{"compound": "Hf3ZnC2", "space_group": "#194", "method": "r2SCAN+rVV10", "volume [Å³ per atom]": 14.9}
{"compound": "TaRu7", "space_group": "#187", "method": "r2SCAN meta-GGA", "volume [Å³ per atom]": 14.0}
{"compound": "L12 ScIn3", "space_group": "Pm-3m", "method": "DFT-LDA", "volume [Å³ per atom]": 21.2, "expt.": "volume 22.18 Å³/atom (diffraction)"}
{"compound": "Sr2MgTeO6", "space_group": "#12", "method": "r2SCAN+rVV10", "volume [Å³ per atom]": 12.3}
{"compound": "CaAgPb", "space_group": "#187", "method": "r2SCAN meta-GGA", "volume [Å³ per atom]": 25.7}
{"compound": "Rb2SnSb2Se6", "space_group": "P-3", "method": "r2SCAN meta-GGA", "volume [Å³ per atom]": 32.9}
{"compound": "BaInAlTe4", "space_group": "#125", "method": "r2SCAN+rVV10", "volume [Å³ per atom]": 37.1}
{"compound": "Sn2GeSi", "space_group": "#122", "method": "r2SCAN+rVV10", "volume [Å³ per atom]": 27.6}